Formula, Symmetry, System, Theory, Remark, Result, observed
Ag2ZnTiSe4, C2, -, PBEsol, -, electron band mass 0.73 m₀, -
WO₂ (tungsten dioxide), No. 225, "(110) facet, 8.6 Å thick film", PBEsol, -, work function φ 4.05 eV, WO2 (P21/c): work function = 4.95 eV
(001) FrVTe₂ surface, No. 15, 11.3 Å thick film, r2SCAN, -, work function φ 4.10 eV, -
TlHSnF₆, No. 1, "substitutional In impurity at the Sn site (In_Sn), 1 out of 4", HSE06, doubtful: it includes the strain energy of another functional's geometry, ΔE_sub 1.77 eV, -
AlPS₃Se, No. 1, "substitutional Cl impurity at the S site (Cl_S) (site 2 of 3), 1 out of 18", r2SCAN+D3(BJ)-ATM, doubtful: it includes the strain energy of another functional's geometry, ΔE_sub 0.16 eV, -
NbMoC₂, No. 189, -, r2SCAN, -, calculated density 8.080 g/cm³; mean nearest-neighbour (NN) spacing 2.225 Å; unit cell dimension a 5.160 Å; c-axis length 5.693 Å; average distance between Mo and its 6 nearest neighbours 2.228 Å; average distance between Nb and its 6 nearest neighbours 2.237 Å, -
TaW₃S₇Se, No. 8, "neutral W self-interstitial (Wᵢ), 24-atom supercell", rVV10, "doubtful: the average over energy may be far from the value at the Fermi level itself, and can even change the other way", DOS within ~0.4 eV of EF 0.242 states/eV per atom, -
Ti₃V₃Pb₂O, No. 1, -, r2SCAN-L, doubtful: it includes the strain energy of another functional's geometry, Ti₆Pb₂O–V₆Pb₂O mixing energy (P3̄m1 endmembers as reference) -19.85 meV/atom, -
NpSeO₅, No. 11, -, PBEsol+SOC, -, net magnetization 0.11 Bohr magnetons per atom, -
Mg₇CuSi₄, No. 8, intermediate pair configuration, HSE06, -, DOS within ~0.4 eV of EF 0.227 states/eV per atom, -
CaMgSn, No. 62, "substitutional Cd impurity at the Mg site (Cd_Mg), with 12.5% cadmium", r2SCAN, -, unit cell dimension a 7.867 Å; b-axis length 4.691 Å; c-axis length 8.742 Å; avg. dopant–NN distance (4 neighbors) 2.976 Å; ΔV_atom/V_atom -0.174 %, -
Na₂TlAs, No. 11, -, optPBE-vdW, -, calculated band-gap energy 0.19 eV, -
Zn₃Cd₃S₂SeTe₃, No. 8, -, OFR2, -, V/N 26.7 A^3/atom, -
(001) MnNi₂ surface, No. 141, 5.4 Å thick film, HSEsol, doubtful: it includes the strain energy of another functional's geometry, surface energy per unit area 1.71 J m⁻², -
CuAgAl₂O₄, No. 10, -, r2SCAN+D4, -, V/N 10.4 A^3/atom, -
LaRh₂GaGe, No. 107, "substitutional Cu impurity at the Ga site (Cu_Ga), 1 out of 5", r2SCAN+SOC, -, DOS within ~0.4 eV of EF 0.486 states/eV per atom, -
(101̄0) Mg₂Ga surface, No. 189, 18.7 Å thick film, PBEsol+D3(BJ), -, work function φ 3.53 eV, -
CrAl, Imma, "(110) surface, 6.1 Å film", r2SCAN, doubtful, DOS within ~0.2 eV of EF 0.537 states/eV per atom; degree of spin polarisation around EF 28.88 %; largest local magnetic moment (spin contribution) 3.263 μB, -
TiRuSi, No. 62, "substitutional Hf impurity at the Ti site (Hf_Ti), 1 out of 8", PET-OMAD-S (machine-learned potential), -, ΔE_sub -0.19 eV, -
Sr6GeN2, C2/m, "(010) surface, 7.9 Å film", r2SCAN+D3(BJ), -, surface energy per unit area 0.55 J m⁻², -
(110) HfAgCuIn surface, No. 216, 13.8 Å thick film, PBEsol, "doubtful: the cells may differ in a second way, such as a distortion that only some of them made, so their differences needn't come from the stated change", surface energy per unit area 1.39 J m⁻², -
SrAl₂H₂, No. 164, -, PBEsol, -, V/N 16.0 A^3/atom, volume = 16.75 Å³/atom (diffraction)
YAgSTe, No. 4, -, PBEsol, -, incompressibility 58 GPa, -
CsRbHOCl, No. 8, "neutral Cl-site vacancy (V_Cl), relative to the pure elements, supercell of 30 atoms", r2SCAN, -, defect formation energy 4.76 eV, -